Computed values

Formula  Symmetry  Case  Method  Remark  Result  experimental value
Zr2CN  P4/mmm  (110) surface, 7.0 Å film  RPBE  doubtful: it includes the strain energy of another functional's geometry  surface energy γ 1.3 J/m^2  -
B11 TiAg  P4/nmm  (100) surface, 5.7 Å film  r2SCAN  -  E_vac − EF 3.6 eV  -
Cd7 S2 Se2 Te4 Zn1  Pm  -  Stillinger-Weber (force field)  -  transverse wave speed cT in a polycrystalline solid 2.146 km s⁻¹; Debye temperature derived from elastic moduli 231.2 K  -
S1 Se2 Zn3  P3m1  -  r2SCAN0  -  calculated largest gap near EF 3.434 eV; calculated electronic gap between occupied and empty levels 3.434 eV  -
CdGeCl6  R3  sheet, 1 layer  HSE06@PBE  -  electron affinity (EA) 4.8 eV  -
C1 Ge4 Si3 (010)  Cm  5.6 Å film  SCAN  doubtful: it includes the strain energy of another functional's geometry  surface energy γ 1.0 J/m^2  -
smithsonite (ZnCO3)  R-3c  -  PBEsol  -  electron effective mass m* 0.67 m₀  -
I1 In1  Cmcm  2D slab, 1 layer  LDA  -  electron affinity (EA) 2.9 eV  -
Hf1 N2 Zr1 (110)  P4/mmm  11.3 Å film  LDA  -  density of electronic states g(E) within roughly 0.2 eV on either side of the Fermi level 0.308 states/eV per atom  -
InTe  R3m  sheet, 1 layer  PBE0@PBE  -  calculated band gap Eg 2.9 eV  InTe (P63/mmc): band gap = 2.1 eV (film, 1 layer, scanning tunnelling spectroscopy)
TiMoN2  P-6m2  -  r2SCAN  -  density of electronic states g(E) within roughly 0.4 eV on either side of the Fermi level 0.446 states/eV per atom  -
MgTa2O6  P42/mnm  Mo substituting for Ta, 1 in 8  HSE06@PBE  -  calculated largest gap near EF 1.824 eV; calculated electronic gap between occupied and empty levels 1.791 eV; net magnetic moment of the simulation cell (spin only) 1 Bohr magnetons; maximum local spin moment 0.814 Bohr magnetons  MgTa2O6 (P42/mnm): optical gap = 4.28 eV (at an unstated temperature, from the absorption edge in transmission, on a single crystal)
Nb5 Ta1 W6  Cm  -  revPBE  doubtful: it includes the strain energy of another functional's geometry  ΔH_mix relative to NbW (Amm2) and TaW (Amm2) -0.474 meV atom⁻¹  -
Cu1 La1 O1 Se1 (100)  P4/nmm  6.0 Å film  HSE03  -  calculated band gap Eg 1.7 eV  bulk Cu1 La1 O1 Se1 (ZrCuSiAs type, P4/nmm): band gap = 2.8 eV
Cu  -  -  PBE+D3  -  density of electronic states g(E) within roughly 0.2 eV on either side of the Fermi level 0.299 states/eV per atom; mean carrier speed at the Fermi energy 11.11 10⁵ m/s  -
zinc-blende CdSe  F-43m  -  revPBE+D3(BJ)  -  shear modulus (VRH average) 12.81 GPa; VRH Young's modulus 35.51 GPa; elastic tensor component C11 60.85 GPa; elastic tensor component C12 47.62 GPa; elastic tensor component C44 19.90 GPa; Poisson's ratio (Hill) 0.386  CdSe (F-43m): Young's modulus = 53 GPa (film, on GaSb (211)B substrate, nanoindentation); CdSe (P63mc): shear modulus = 15.29 GPa (polycrystal, 295 K, from pulse-echo speeds of sound), Poisson's ratio = 0.37